PBEsol run on β′-AgZn finished: a = 3.116 Å, density = 9.511 g/cm^3, average nearest-neighbour interatomic distance = 2.698 Å; vs expt.: a = 3.15 Å (β, CsCl type)
rVV10 run on C10H20N6NiO8S2 (space group P-1, No. 2), pressurized to 0.5 GPa finished: a = 6.362 Å, b-axis lattice constant = 8.239 Å, c = 8.889 Å, density = 1.887 g/cm^3, average nearest-neighbour interatomic distance = 1.166 Å, distance from sulfur to the closest atom in its first coordination shell = 1.734 Å; vs expt.: C10H20N6NiO8S2 (P-1): a = 6.389, b = 8.488, c = 8.948 Å (293 K, X-ray diffraction, on the paper's own axes)